Calculated properties

We ran SCAN on Al₂BCu₄InS₈ [C2] (-1% (001) biaxial strain) and found that its directionally averaged hole effective mass (harmonic mean) is 0.929 m0.
When beta-cristobalite O₂Si [I4̄2d] ((100) plane strained biaxially by +2.4%, remaining dimensions unchanged) is calculated with PBEsol (remark: doubtful: two programs disagree under PBEsol), the directionally averaged hole effective mass (harmonic mean) is 3.263 m0.
We ran PBEsol+D3(BJ) on Al₄AsBP₄ [I4̄] and found that its directionally averaged hole effective mass (harmonic mean) is 0.322 m0.
We ran r2SCAN on AgMgRbTe₂ [I4̄m2] (remark: doubtful) and found that its directionally averaged hole effective mass (harmonic mean) is 0.898 m0.
We ran r2SCAN on ordered Ge₀.₅Si₀.₅O₂ [P4̄2₁m] ((001) plane strained biaxially by +1.6%, remaining dimensions unchanged) and found that its directionally averaged hole effective mass (harmonic mean) is 1.344 m0, its E(ε) − E(0) is 6.733 meV/atom and its average in-plane normal stress (+ tensile, − compressive) is 8.236 GPa.
We ran HSE06 on β-Ge3N4 [P63/m] (+3.6% shear strain between [1-100] and [11-20]) (remark: doubtful: two programs disagree under PBEsol) and found that its directionally averaged hole effective mass (harmonic mean) is 7.653 m0.
We ran MS0 on MgO₆Sc₂Zr [R3] (remark: doubtful) and found that its directionally averaged hole effective mass (harmonic mean) is 3.066 m0.
When Pb2ZrTiN4 [P4mm] (on the lattice of Ba2ZrTiN4) is calculated with PBEsol, the directionally averaged hole effective mass (harmonic mean) is 0.271 m0.
We ran r2SCAN on Al₂CaO₅Pb [Cm] and found that its directionally averaged hole effective mass (harmonic mean) is 1.488 m0 and its median optical transition energy is 7.818 eV.
We ran HSE06 on AsMgNaO₄ [I4̄] (remark: doubtful) and found that its directionally averaged hole effective mass (harmonic mean) is 5.769 m0.
When ordered Mg₀.₂₅Zn₀.₇₅S₀.₂₅Te₀.₇₅ [R3m] is calculated with r2SCAN, the directionally averaged hole effective mass (harmonic mean) is 0.301 m0.
We ran GFN1-xTB (tight binding) on 2H-WSe2 [P63/mmc] and found that its directionally averaged hole effective mass (harmonic mean) is 0.770 m0. Experiment gives WSe2 (2H (Bernal-stacked) bilayer, P63/mmc) a hole mass of 0.38 m_e (few layers, 2 layers, scanning SET compressibility).